DFT results

crystal	space group	system	measured	functional	remark	result
trigonal Ge1 Lu1 O6 Te1	P312, #149	-	-	r²SCAN+rVV10	doubtful: the average over energy may be far from the value at the Fermi level itself, and can even change the other way	density of states within about 0.2 eV of the Fermi energy 0.456 states/eV per atom
monoclinic F6 N1 O2 V1	C2/m, #12	-	-	mBJ	-	calculated VBM–CBM gap 4.27 eV
monoclinic ordered Zn0.8Hg0.2O	C2/m, #12	-	-	DFT (r2SCAN)	-	⟨d⟩ from the Zn site to its 6 NNs 2.184 angstrom
tetragonal Ba1 Hf1 Se3	I4/mcm, #140	-	-	DFT (r2SCAN)	-	E_f -1.90 eV/atom
monoclinic Ba1 Cl2 Hg1 O2 Pb1	Cm, #8	using the BaPbHgO2Br2 cell parameters	-	GW (G0W0@r²SCAN)	-	calculated VBM–CBM gap 4.30 eV
orthorhombic Fe1 Ge4 La2 Rh1	Amm2, #38	(010) biaxial strain, ε = -0.75%	-	DFT (r2SCAN)	doubtful: the average over energy may be far from the value at the Fermi level itself, and can even change the other way	density of states within about 0.2 eV of the Fermi energy 0.397 states/eV per atom
orthorhombic Co1 In2 Ni2 Pd1	Cmmm, #65	using the PdNi2AgIn2 cell parameters	-	vdW-DF-C09	-	calculated VBM–CBM gap 0.00 eV
monoclinic O4 Ru1	C2/c, #15	-	-	r²SCAN+rVV10	-	calculated VBM–CBM gap 2.57 eV
monoclinic Ag1 Al1 Se2 Si1 Te2	C2, #5	C2-ordered, unlike-pair fraction 33%	-	rSCAN	doubtful: it includes the strain energy of another functional's geometry	E_f -0.43 eV/atom
In3GaN4	R-3m	at 5 GPa	-	DFT (r2SCAN)	-	V/N 11.6 Å^3/atom
Heusler-type Mn3Si	-	(001) biaxial strain, ε = -0.5%	-	PBEsol+DMFT	-	max. long-lived d moment (PM state) 2.193 μ_B; maximum short-time (τ = 0) d-shell moment 2.679 μ_B
GaB3N2P2	-	sheet, -2% uniaxial strain in its plane, at right angles to a shortest lattice vector	-	DFT-PBEsol	-	electron affinity (EA) 3.70 eV
bismite (Bi2O3)	-	(001) biaxial strain, ε = +3%	Bi2O3 (monoclinic alpha, P21/c): a = 5.849, b = 8.166, c = 7.51 Å (P21/c setting, on the paper's own axes); unstrained Bi2O3 (monoclinic, P21/c): density = 9200 kg/m³	DFT (r2SCAN)	-	lattice constant a 6.057 angstrom; b 8.426 angstrom; unit cell dimension c 7.459 angstrom; ρ_calc 8.894 g/cm^3; ⟨d_NN⟩ 2.154 angstrom; shortest Bi–neighbor distance in the first coordination shell 2.124 angstrom
rhombohedral F6 Mo1 Sb1	R-3, #148	-	-	DFT (r2SCAN)	-	largest local spin magnetic moment μ_spin 2.587 μ_B
tetragonal Co1 Cu1 In8 Ni2	P422, #89	-	-	DFT (r2SCAN)	-	ρ_calc 8.605 g/cm^3; ⟨d_NN⟩ 2.706 angstrom; lattice constant a 6.403 angstrom; unit cell dimension c 5.453 angstrom; ⟨d⟩ from the Co site to its 10 NNs 2.728 angstrom
monoclinic C30H18	C2/c, #15	P = 6 GPa	-	r²SCAN+D3(BJ)	-	hole effective mass (harmonic mean over directions) 0.958 mₑ